PBE gives Ga4Al3ScS12 (R3, #146) a formation energy of -0.84 eV per atom.

HSE06@PBE gives an isolated sheet of SnGeSeTe (Pm, #6) (1L nanosheet) a calculated lowest direct bandgap of 1.155 eV.

r²SCAN gives FeNi3 (I4/mmm, #139) an average DOS within approximately ±0.2 eV of the Fermi level of 0.850 states/eV per atom, an average band velocity magnitude at E_F of 2.811 10⁵ m/s, a spin polarization around the Fermi energy of -67.78 % and a largest local magnetic moment (spin contribution) of 3.082 μ_B. Measurements on FeNi3 (Pm-3m) find an ordered moment of 2.97 μB (for Fe, neutron diffraction).

SevenNet-0 (machine-learned potential) predicts that CdMgSi2As4 (I-4, #82) has a bulk modulus B_0 of 59 GPa.

HSE06 gives a phosphorus substitutional on selenium (PSe) in GaInSSe (P-6m2, #187) (1 in every 8 substituted) a calculated widest gap in the density of states around E_F of 0.733 eV and a calculated electronic gap between occupied and empty levels of 0.000 eV.

MACE-MPA-0 (machine-learned potential) gives alpha-Ga2O3 (R-3c) a volume of 10.0 A^3/atom. Experimentally, Ga2O3 (C2/m) has a volume of 10.44 Å³/atom (273 K, diffraction).

PBE gives an isolated sheet of Janus PtSSe (2 monolayers) (remark: doubtful) a CBM depth below vacuum of 5.15 eV.

r²SCAN predicts that NbTaMo2O8 (Cmm2, #35) (remark: doubtful: it includes the strain energy of another functional's geometry) has a formation energy of -2.47 eV per atom.

HSE06@PBE gives a (11-20)-oriented surface of w-BN (5.1 Å slab) a CBM depth below vacuum of 2.04 eV. In experiments on BN (cubic, F-43m), the electron affinity is -0.3 eV.

PBE gives a (11-20)-oriented surface of PbSiGe2 (P3m1, #156) (10.4 Å slab) a CBM depth below vacuum of 4.19 eV.

revPBE gives a (11-20)-oriented surface of SnInAgCu (P3m1, #156) (6.4 Å slab) an average DOS within approximately ±0.2 eV of the Fermi level of 0.390 states/eV per atom.

PBE gives a (010)-oriented surface of BiNaS2 (Fdd2, #43) (8.7 Å slab) a CBM depth below vacuum of 3.90 eV.